{"formula": "indium iron bromide InFeBr6", "sg": "P-1, triclinic", "xc": "GGA-PBEsol", "V/N [Å^3/atom]": 26.6}
{"formula": "Al3AsGaSb3", "sg": "Amm2, orthorhombic", "case": "at a pressure of 2 GPa", "xc": "rev-vdW-DF2", "V/N [Å^3/atom]": 27.5}
{"formula": "cobalt gallium germanide Co2GaGe", "sg": "Fm-3m, cubic", "case": "(001) biaxial strain, ε = +4.5%", "xc": "HSEsol", "V/N [Å^3/atom]": 12.1}
{"formula": "Ta-Pt compound TaPt2", "sg": "Cmcm, orthorhombic", "expt.": "volume = 15.90 Å³/atom (diffraction)", "xc": "GGA-PBEsol", "V/N [Å^3/atom]": 15.9}
{"formula": "cotunnite HfO2", "sg": "Pnma, orthorhombic", "expt.": "HfO2 (P21/c): volume = 11.53 Å³/atom (diffraction)", "xc": "MACE-MPA-0 (machine-learned potential)", "V/N [Å^3/atom]": 10.1}
{"formula": "Ru-Al compound Ru2Al3", "sg": "I4/mmm, tetragonal", "case": "(110) biaxial strain, ε = -1.5%", "xc": "r²SCAN", "V/N [Å^3/atom]": 13.2}
{"formula": "AlAsInSb", "sg": "Pmm2, orthorhombic", "case": "at a pressure of 0.5 GPa", "xc": "GGA-PBEsol", "V/N [Å^3/atom]": 28.2}
{"formula": "Cs2I6Po", "sg": "I4/m, tetragonal", "case": "(001) biaxial strain, ε = +3%", "expt.": "unstrained Cs2I6Po (Fm-3m): volume = 45.52 Å³/atom (diffraction)", "xc": "BLYP+D3", "V/N [Å^3/atom]": 51.6}
{"formula": "lanthanum cobalt germanide LaCo2Ge2", "sg": "I4/mmm, tetragonal", "xc": "r²SCAN", "V/N [Å^3/atom]": 17.0}
{"formula": "GeMgNa2Se4", "sg": "I-4, tetragonal", "case": "at a pressure of 1 GPa", "xc": "HSE", "V/N [Å^3/atom]": 26.6}
{"formula": "zinc silicide Zn4Si", "sg": "Im-3m, cubic", "xc": "GGA-PBEsol", "V/N [Å^3/atom]": 17.4}
{"formula": "Se2Te4W3", "sg": "P-6m2, hexagonal", "case": "-2.4% [0001] uniaxial strain", "xc": "rVV10", "V/N [Å^3/atom]": 24.9}
{"formula": "coesite (O2Si)", "case": "(010) biaxial strain, ε = -0.5%", "expt.": "unstrained O2Si (C2/c): volume = 12.71 Å³/atom (diffraction)", "xc": "PET-OMat-S+D3(BJ) (machine-learned potential)", "V/N [Å^3/atom]": 11.5}
{"formula": "magnesium zinc cadmium sulfide Mg4ZnCdS6", "sg": "C2/m, monoclinic", "case": "at a pressure of 5 GPa", "xc": "GGA-PBEsol", "V/N [Å^3/atom]": 16.6}
{"formula": "At3CsRb2", "sg": "P-3m1, trigonal", "case": "(0001) biaxial strain, ε = -0.5%", "xc": "LDA", "V/N [Å^3/atom]": 50.7}
{"formula": "yttrium vanadium sulfide YVS4", "sg": "I4_1/amd, tetragonal", "xc": "r²SCAN", "V/N [Å^3/atom]": 24.1}
{"formula": "HPRbSc", "sg": "P6_3mc, hexagonal", "xc": "r²SCAN", "V/N [Å^3/atom]": 26.1}
{"formula": "Ni-Ag compound NiAg4", "sg": "I4/m, tetragonal", "xc": "HSE", "V/N [Å^3/atom]": 16.2}
{"formula": "Ge5Si2Sn", "sg": "Amm2, orthorhombic", "xc": "HISS", "V/N [Å^3/atom]": 23.1}
{"formula": "Nb-Hg compound Nb3Hg", "sg": "Pm-3n, cubic", "xc": "vdW-DF2", "V/N [Å^3/atom]": 19.8}
{"formula": "ZrTaAl", "sg": "Imma", "xc": "GGA-PBEsol", "V/N [Å^3/atom]": 18.8}
{"formula": "F4La2S2Sr", "sg": "I4/mmm, tetragonal", "case": "(001) biaxial strain, ε = -0.5%", "xc": "r²SCAN", "V/N [Å^3/atom]": 18.0}
{"formula": "cadmium mercury zinc telluride Cd3HgZn2Te6", "sg": "Cm, monoclinic", "case": "(100) biaxial strain, ε = +2%", "xc": "r²SCAN", "V/N [Å^3/atom]": 33.4}
{"formula": "Ca-Ir-Pd-Zn compound Ca2IrPdZn", "sg": "Cm, monoclinic", "xc": "r²SCAN", "V/N [Å^3/atom]": 20.6}
{"formula": "Fr2SnCl4", "sg": "I4/mmm", "xc": "PET-MAD-S 1.6 (machine-learned potential)", "V/N [Å^3/atom]": 38.4}
{"formula": "Cu2GeSiSr2", "sg": "P4mm, tetragonal", "xc": "optB86b-vdW", "V/N [Å^3/atom]": 21.9}
{"formula": "Ti-Mn-Ir-Ni compound TiMnIrNi", "sg": "Pmmm, orthorhombic", "xc": "r²SCAN+rVV10", "remark": "not the ground state", "V/N [Å^3/atom]": 13.3}
{"formula": "alpha-Ca", "case": "-1.5% [111] uniaxial strain", "expt.": "unstrained Ca (Fm-3m): volume = 43.34 Å³/atom (diffraction)", "xc": "MEAM (force field)", "V/N [Å^3/atom]": 43.2}
{"formula": "Pd-Ag-Sn compound PdAgSn4", "sg": "P4/mmm, tetragonal", "xc": "HSE", "V/N [Å^3/atom]": 24.0}
{"formula": "CSi2", "sg": "C2/m, monoclinic", "xc": "r²SCAN", "V/N [Å^3/atom]": 13.3}
{"formula": "Pd-Al compound PdAl2", "sg": "Fm-3m, cubic", "case": "(001) biaxial strain, ε = +3.6%", "xc": "r²SCAN", "V/N [Å^3/atom]": 17.7}
{"formula": "Si2CGe", "sg": "Pmn21", "case": "+2.4% uniaxial strain along [010]", "xc": "r²SCAN", "V/N [Å^3/atom]": 14.9}